First-principles data

MnIr3 (space group I4/mmm) (spins parallel) was studied in HSE06 hybrid DFT, where its net magnetic moment equals 1.04 μB per atom.

Within DFT (PBEsol), TbFe4Au (space group F-43m) is found to have a net magnetic moment of 2.53 μB per atom.

Within OFR2, TiN (space group P-6m2) is found to have a net magnetic moment of 0.34 μB per atom.

TlCrIO6 (space group C2) (spins 120° spiral) was studied in HSE06 hybrid DFT, where its net magnetic moment equals 0.00 μB per atom.

Within DFT (PBEsol), Mo4Co3Pt3 (space group P3m1) is found to have a net magnetic moment of 0.42 μB per atom.

Within optPBE-vdW, IrMn2Al3 (space group P4/mmm) is found to have a net magnetic moment of 0.59 μB per atom.

Within PBEsol+SOC, B2 PuSe is found to have a net magnetic moment of 2.77 μB per atom.

Hf2ZrMoO8 (space group P-42m) was studied in r2SCAN meta-GGA, where its net magnetic moment equals 0.17 μB per atom.

Within r2SCAN meta-GGA, HfTaTi2O8 (space group C2/m) (+4.5% biaxial strain in the (001) plane, other dimensions held) is found to have a net magnetic moment of 0.08 μB per atom.

Within r2SCAN meta-GGA, LiFeBr2I2 (space group C2) (-1.5% biaxial strain in the (001) plane) is found to have a net magnetic moment of 0.00 μB per atom.

FePd8Cu2 (space group C2/m) (+1% biaxial strain in the (001) plane) was studied in r2SCAN meta-GGA, where its net magnetic moment equals 0.51 μB per atom.

Within HSE06 hybrid DFT, La2Fe17 (space group R-3m) is found to have a net magnetic moment of 2.36 μB per atom.

MnCrF5 (space group C2/c) was studied in vdW-DF-C09, where its net magnetic moment equals 1.14 μB per atom.

MoFe3B4 (space group Pm) was studied in optPBE-vdW, where its net magnetic moment equals 0.64 μB per atom.

Within vdW-DF-C09, Co2CrGaO6 (space group R3) (+1.6% biaxial strain in the (0001) plane, other dimensions held) is found to have a net magnetic moment of 0.30 μB per atom.

H4CuO2Cl2 (space group Pmna) (at 7.5 GPa) was studied in PBEsol0, where its net magnetic moment equals 0.11 μB per atom.

CoAg2Cu2 (space group I4/mmm) (-1% biaxial strain in the (001) plane) was studied in DFT-LDA, where its net magnetic moment equals 0.28 μB per atom.

Cr3MnSe8 (space group R-3m) was studied in DFT-LDA, where its net magnetic moment equals 0.79 μB per atom.

Fe4PdPtB4 (space group P4/m) (spins alternating (001) planes) was studied in r2SCAN meta-GGA, where its net magnetic moment equals 0.00 μB per atom.

Sc2Ni3MnGe4 (space group P-4m2) was studied in DFT-LDA (remark: doubtful), where its net magnetic moment equals 0.17 μB per atom.

Within HSE06 hybrid DFT, Ti2NiAl3 (space group R-3m) (on the lattice of Hf2NiAl3) is found to have a net magnetic moment of 0.47 μB per atom.

MnCo4Pt (space group P2/m) was studied in DFT (PBEsol), where its net magnetic moment equals 1.65 μB per atom.

MnFe2Sn (space group P4/mmm) (on the lattice of MnFe2Al) was studied in TASK, where its net magnetic moment equals 0.84 μB per atom. When unstrained MnFe2Sn (P63/mmc) is measured, the saturation moment per atom is 1.468 μB (polycrystal, 10 K).

Fe2SbO (space group Imma) was studied in DFT (PBEsol), where its net magnetic moment equals 0.00 μB per atom.

FeCo2Ga (space group Fm-3m) (at 6 GPa) was studied in optB86b-vdW+SOC, where its net magnetic moment equals 1.24 μB per atom. In experiments on FeCo2Ga (Fm-3m) at ambient pressure, the saturation moment per atom is 1.26 μB.

Within DFT (PBEsol), WTi2Se6 (space group P-31m) is found to have a net magnetic moment of 0.16 μB per atom.

Within BEEF-vdW, Ru4IrCo (space group P3m1) (-1.6% uniaxial strain along [11-20]) is found to have a net magnetic moment of 0.24 μB per atom.

TiMnIrPt (space group Pmmm) (on the lattice of TiMnCoPt) was studied in HSE06 hybrid DFT, where its net magnetic moment equals 0.94 μB per atom.

Within r2SCAN meta-GGA, NbTi2O6 (space group P-31m) is found to have a net magnetic moment of 0.11 μB per atom.

LaFe2CoC (space group P4/mmm) was studied in r2SCAN meta-GGA (remark: doubtful: two programs disagree under PBEsol), where its net magnetic moment equals 1.21 μB per atom.

MnAg2Sn (space group Fm-3m) (on the lattice of MnPd2Sn) was studied in MS2, where its net magnetic moment equals 1.04 μB per atom.

Within revPBE0, EuI3O9 (space group P2_1/c) is found to have a net magnetic moment of 0.46 μB per atom.